Calculated properties

Nb2TiSiC4 [P3m1, No. 156] by PET-OMAD-S (machine-learned potential) → Hill-averaged shear modulus GH 67.38 GPa, E_Hill 180.4 GPa, C11 284.8 GPa, C12 131.3 GPa, C13 132.0 GPa, C33 318.8 GPa
Li2ThGeSe2S2 [P2/m] by PET-MAD-S 1.6 (machine-learned potential) → Hill-averaged shear modulus GH 27.28 GPa, E_Hill 67.32 GPa, largest normal-mode wavenumber at the simulation cell's Brillouin-zone center 322.1 cm⁻¹, Poisson's ratio νH in the Hill approximation 0.234, longitudinal wave velocity of the polycrystalline aggregate 3.944 km s⁻¹, transverse sound velocity vt of the polycrystalline aggregate 2.325 km s⁻¹
TaAgNi2 [I4/mmm, No. 139] by MACE-MPA-0 (machine-learned potential) → Hill-averaged shear modulus GH 66.05 GPa, E_Hill 177.5 GPa, C11 244.0 GPa, C12 135.6 GPa, C13 177.5 GPa, C33 242.6 GPa
Ag2HgSnS4 [I-42m] by DFT (PBEsol) → Hill-averaged shear modulus GH 15.34 GPa, E_Hill 42.52 GPa, C11 72.60 GPa, C12 56.16 GPa, C13 56.21 GPa, C33 75.17 GPa
MgWO4 [C2/c] by rVV10 → Hill-averaged shear modulus GH 41.81 GPa, E_Hill 102.3 GPa, Poisson's ratio νH in the Hill approximation 0.224
Nb3Mo5 [Im-3m, No. 229] by PET-OMAD-S (machine-learned potential) → Hill-averaged shear modulus GH 70.20 GPa, E_Hill 190.1 GPa, C11 360.4 GPa, C12 145.4 GPa, C44 52.44 GPa, Poisson's ratio νH in the Hill approximation 0.354
Cu4ZrTe4 [I-42m, No. 121] by PET-OMAD-S (machine-learned potential) → Hill-averaged shear modulus GH 26.41 GPa, E_Hill 68.85 GPa, C11 83.29 GPa, C12 40.94 GPa, C13 46.11 GPa, C33 94.20 GPa
BaMgPdCd [R3m, No. 160] by MACE-MPA-0 (machine-learned potential) → Hill-averaged shear modulus GH 15.89 GPa, E_Hill 40.89 GPa, C11 62.66 GPa, C12 27.77 GPa, C13 17.67 GPa, C33 43.59 GPa
CaIn2Te4 [I4/m, No. 87] by PET-OMAD-S (machine-learned potential) → Hill-averaged shear modulus GH 9.29 GPa, E_Hill 24.03 GPa, C11 33.40 GPa, C12 12.26 GPa, C13 8.70 GPa, C33 49.55 GPa
BaSrZn2Sn2 [P-3m1, No. 164] by PET-OMat-S (machine-learned potential) → Hill-averaged shear modulus GH 24.04 GPa, E_Hill 58.37 GPa, C11 85.08 GPa, C12 15.78 GPa, C13 23.37 GPa, C33 34.70 GPa
Mg2Y2Cu2AsP3 [Cm, No. 8] by MACE-MPA-0 (machine-learned potential) → Hill-averaged shear modulus GH 37.35 GPa, E_Hill 92.27 GPa, largest normal-mode wavenumber at the simulation cell's Brillouin-zone center 325.6 cm⁻¹, energy relative to the composition-weighted average of MgYCuP2 and MgYCuAs2 in their P3m1 forms 6.199 meV per atom, Poisson's ratio νH in the Hill approximation 0.235, longitudinal wave velocity of the polycrystalline aggregate 4.928 km s⁻¹
FrRbTiCl6 [F-43m, No. 216] by DFT (PBEsol) → Hill-averaged shear modulus GH 6.01 GPa, E_Hill 15.43 GPa, C11 18.05 GPa, C12 8.79 GPa, C44 7.16 GPa
Ta3Nb3Pt2 [Pmm2, No. 25] by MACE-MPA-0 (machine-learned potential) → Hill-averaged shear modulus GH 91.83 GPa, E_Hill 243.2 GPa, Poisson's ratio νH in the Hill approximation 0.324, longitudinal wave velocity of the polycrystalline aggregate 4.932 km s⁻¹, transverse sound velocity vt of the polycrystalline aggregate 2.516 km s⁻¹, θD^el 324.3 K
SrZrF6 [Fm-3m] by DFT (PBEsol) → Hill-averaged shear modulus GH 18.95 GPa, E_Hill 50.57 GPa, C11 134.3 GPa, C12 9.22 GPa, C44 5.94 GPa
Cd3SbBrCl2 [Pm, No. 6] by MACE-MPA-0 (machine-learned potential) → Hill-averaged shear modulus GH 4.68 GPa, E_Hill 12.38 GPa, largest normal-mode wavenumber at the simulation cell's Brillouin-zone center 189.8 cm⁻¹, energy relative to the composition-weighted average of Cd3SbBr3 and Cd3SbCl3 in their Pm forms 1.466 meV per atom, Poisson's ratio νH in the Hill approximation 0.321, longitudinal wave velocity of the polycrystalline aggregate 2.105 km s⁻¹
MoZnSb [I4mm, No. 107] by PET-OMAD-S (machine-learned potential) → Hill-averaged shear modulus GH 79.86 GPa, E_Hill 201.9 GPa, C11 208.8 GPa, C12 125.7 GPa, C13 92.33 GPa, C33 245.4 GPa
KTaO3 [Pm-3m], started as Pm-3m by DFT (PBEsol) → Hill-averaged shear modulus GH 129.0 GPa, E_Hill 319.6 GPa, C11 455.7 GPa, C12 78.12 GPa, C44 99.50 GPa; vs observed: shear modulus 124 GPa, Young's modulus 316 GPa, C11 434.4 GPa (cubic perovskite, single crystal, Brillouin scattering), C12 103 GPa (cubic, single crystal, 298 K), C44 107.1 GPa
BaRaCaWO6 [F-43m, No. 216] by vdW-DF2 → Hill-averaged shear modulus GH 61.89 GPa, E_Hill 155.5 GPa, C11 199.2 GPa, C12 60.05 GPa, C44 57.25 GPa
ScInO3 [Pna2_1, No. 33] by MACE-MPA-0+D3(BJ) (machine-learned potential) → Hill-averaged shear modulus GH 75.90 GPa, E_Hill 198.3 GPa, largest normal-mode wavenumber at the simulation cell's Brillouin-zone center 615.3 cm⁻¹, Poisson's ratio νH in the Hill approximation 0.306, longitudinal wave velocity of the polycrystalline aggregate 6.860 km s⁻¹, transverse sound velocity vt of the polycrystalline aggregate 3.627 km s⁻¹
PdSe5 [P2/m, No. 10] by PET-OMAD-S (machine-learned potential) → Hill-averaged shear modulus GH 24.81 GPa, E_Hill 62.86 GPa, largest normal-mode wavenumber at the simulation cell's Brillouin-zone center 216.5 cm⁻¹, Poisson's ratio νH in the Hill approximation 0.267, longitudinal wave velocity of the polycrystalline aggregate 3.428 km s⁻¹, transverse sound velocity vt of the polycrystalline aggregate 1.933 km s⁻¹
ScGa2Zr3N6 [C2/m, No. 12] by MACE-MPA-0 (machine-learned potential) → Hill-averaged shear modulus GH 106.0 GPa, E_Hill 271.2 GPa, largest normal-mode wavenumber at the simulation cell's Brillouin-zone center 495.9 cm⁻¹, energy relative to the composition-weighted average of ScZrN2 and GaZrN2 in their P4/mmm forms 7.399 meV per atom, Poisson's ratio νH in the Hill approximation 0.279, longitudinal wave velocity of the polycrystalline aggregate 7.291 km s⁻¹
LaPd2As2 [Fmmm, No. 69] by PET-OMAD-S (machine-learned potential) → Hill-averaged shear modulus GH 32.33 GPa, E_Hill 88.17 GPa, largest normal-mode wavenumber at the simulation cell's Brillouin-zone center 238.1 cm⁻¹, Poisson's ratio νH in the Hill approximation 0.363, longitudinal wave velocity of the polycrystalline aggregate 4.155 km s⁻¹, transverse sound velocity vt of the polycrystalline aggregate 1.924 km s⁻¹
NbSi4C5 [Imm2] by PET-OMAD-S (machine-learned potential) → Hill-averaged shear modulus GH 106.7 GPa, E_Hill 272.2 GPa, Poisson's ratio νH in the Hill approximation 0.276, longitudinal wave velocity of the polycrystalline aggregate 9.307 km s⁻¹, transverse sound velocity vt of the polycrystalline aggregate 5.181 km s⁻¹, θD^el 770.5 K
Sc3TiZn4 [P4/mmm, No. 123] by MACE-MPA-0 (machine-learned potential) → Hill-averaged shear modulus GH 41.64 GPa, E_Hill 104.0 GPa, C11 92.81 GPa, C12 56.38 GPa, C13 56.84 GPa, C33 96.79 GPa